Calculated properties

crystal & symmetry & case & theory & remark & result & experimental value \\
\hline
InTi$_{2}$C & R3m & - & DFT (PBEsol) & - & heat of formation -0.74 eV atom⁻¹ & - \\
ZrSnCl$_{6}$ & R$\bar{3}$ & keeping the SnZrBr$_{6}$ lattice & hybrid DFT (HSE06) & - & average distance from each atom to its closest neighbor 2.533 angstrom; average Cl-site bond length (2 nearest neighbors) 2.688 angstrom & - \\
Zn$_{2}$MgO$_{3}$ & Cmc2$_{1}$ & - & DFT (r2SCAN) & without LO-TO splitting & highest optical phonon frequency at Γ 607 1/cm & - \\
Pd$_{2}$NiW$_{3}$Ti$_{6}$ & Immm & - & DFT (PBEsol) & - & average DOS within approximately ±0.4 eV of the Fermi level 0.618 states/eV per atom; polycrystalline shear modulus in the Voigt-Reuss-Hill approximation 84.25 GPa; Young's modulus (Voigt–Reuss–Hill average) 220.8 GPa; largest normal-mode wavenumber at the simulation cell's Brillouin-zone center 304.8 1/cm; Ti$_{2}$WNi–Ti$_{2}$WPd mixing energy (Fm$\bar{3}$m endmembers as reference) 1.426 meV/atom; isotropic Poisson ratio (VRH) 0.310 & - \\
In2PSb & Cm & - & SCAN+rVV10 & - & average volume per atom 29.5 Å3/atom & - \\
GaNi$_{2}$Pd & P4/mmm & - & rMS-RPBEl & - & average DOS within approximately ±0.2 eV of the Fermi level 0.573 states/eV per atom; mean carrier speed at the Fermi energy 3.130 10⁵ m/s; DOS spin polarization near E$_{F}$ -61.78 %; largest atomic spin magnetic moment 0.469 μB & - \\
L10 PtV & - & +3% (100) biaxial strain & HSE12s & - & average volume per atom 14.5 Å3/atom & unstrained PtV (P4/mmm): volume 14.08 Å³/atom (diffraction) \\
MgGa2SiN4 & Pmm2 & - & DFT (r2SCAN) & without LO-TO splitting & highest optical phonon frequency at Γ 896 1/cm & - \\